Compound	Symmetry	System	Functional	Result	lab value
Ni7Mg	Fm-3m, #225	+1% biaxial strain in the (001) plane	PBEsol	density of electronic states g(E) within roughly 0.2 eV on either side of the Fermi level 1.275 states/eV per atom; spin polarization near the Fermi level -63.56 %; highest spin magnetic moment among all atomic sites 0.447 μ_B; magnetocrystalline anisotropy energy (positive for an easy axis) 0.005 meV per atom; magnetocrystalline anisotropy energy per unit volume (positive values favor an easy axis) 0.074 MJ/m³; orbital moment m_orb of the most strongly magnetic element 0.034 μ_B	-
LiSn2Cl5	P1, #1	+1% biaxial strain in the (001) plane	HSE06	theoretical direct gap Eg,dir 3.487 eV	-
ZrSiC2	P6_3mc, #186	-	GW (G0W0 from PBEsol)	theoretical direct gap Eg,dir 1.208 eV	-
Ti6RuGa2	P-62m, #189	-	HSE06	theoretical E_gap 0.00 eV	-
SiO2	P6_222, #180	+0.8% uniaxial strain along [0001]	r2SCAN	volume 13.7 Å³ per atom	unstrained SiO2 (P6222): volume = 13.23 Å³/atom (diffraction)
Co2Pt4AuCu	P4mm, #99	-	PET-OMat-S (machine-learned potential)	K0 185 GPa	-
NaAlSiTe4	I-4, #82	-	vdW-DF-C09	volume 33.3 Å³ per atom	-
Zr2MnPt9	P4/mmm	-	BEEF-vdW	volume 16.4 Å³ per atom	-
C10H10Au2Cl2N2Se2	P-1, #2	-	r2SCAN+rVV10	hole effective mass (harmonic mean over directions) 3.169 m_e	-
chalcopyrite CdGeAs2	I-42d, #122	+1.5% biaxial strain in the (110) plane	r2SCAN	volume 25.8 Å³ per atom	-
Cs4CrSiBr12	R-3m, #166	-	HSE06	theoretical E_gap 0.00 eV	-
Ga2Au2Sn	P3m1, #156	-	PBEsol	volume 20.9 Å³ per atom	-
C10H4F3NO2S	P2_1/c, #14	-	LDA	theoretical E_gap 2.73 eV	-
Ir4Pt5	I4/mmm	-	PET-OMat-S (machine-learned potential)	isotropic shear modulus μ (Hill approximation) 100.5 GPa; VRH Young's modulus 267.6 GPa; second-order elastic constant C11 392.2 GPa; second-order elastic constant C12 191.9 GPa; second-order elastic constant C13 211.8 GPa; second-order elastic constant C33 374.3 GPa	-
FePt6Pd	Pmm2, #25	on the lattice of FeCo6Pd	optB88-vdW	magnetic moment per atom 0.46 Bohr magnetons per atom	-
TiP2O6F2	P-3, #147	at 1 GPa	HSE06+BSE	binding energy Eb of the lowest-energy direct exciton 1.356 eV; lowest bright exciton energy 3.618 eV; refractive index n at 589 nm with electron-hole interaction 1.929	-